Calculated properties

intermetallic Mg2Rh in I4/mmm, No. 139 by SevenNet-l3i5 (machine-learned potential) => volume 17.1 Å³/atom
intermetallic CuSn2 in Fm-3m, No. 225 by SOGGA => volume 21.4 Å³/atom
La5Si2O12 in C2/m, No. 12 by MACE-MPA-0 (machine-learned potential) => volume 14.5 Å³/atom
barium lead vanadium oxide (Ba3PbV2O8) in Amm2, No. 38 by MACE-MPA-0 (machine-learned potential) => volume 15.6 Å³/atom
Li2SrAg2P2 in R-3m by r²SCAN => volume 18.5 Å³/atom
zirconium titanium molybdenum oxide (ZrTiMoO6) in P1, No. 1 by PBEsol => volume 10.5 Å³/atom
In2RbCsAs2O in Cm, No. 8 by PBEsol => volume 28.2 Å³/atom
BaSr3Hf2Se8 in Pm by MACE-MPA-0+D3(BJ) (machine-learned potential) => volume 30.3 Å³/atom
Ga5As4Sb in I-4m2 by PBEsol => volume 23.8 Å³/atom
intermetallic Sc3Ni2Cu3 in P-62m, No. 189 by r²SCAN => volume 15.6 Å³/atom
intermetallic Ag4CuIn in P3m1, No. 156 by PBEsol => volume 16.8 Å³/atom
intermetallic Sr2IrRh3 in R-3m, No. 166 by PET-OMAD-S (machine-learned potential) => volume 18.4 Å³/atom
Hg2Cd3S4Te in Imm2, No. 44 by Stillinger-Weber (force field) => volume 26.5 Å³/atom
AlBr3 in C2/m by rev-vdW-DF2 => volume 27.0 Å³/atom; vs experiment: AlBr3 (P21/c): volume = 34.16 Å³/atom (293 K, diffraction)
intermetallic Mn3FeNi2 in P4/mmm, No. 123 by r²SCAN (remark: doubtful: it relaxed to a cell whose proportions differ from the given one's by over 8%) => volume 12.6 Å³/atom
Ru2CuAl in P4/mmm by PBEsol => volume 12.8 Å³/atom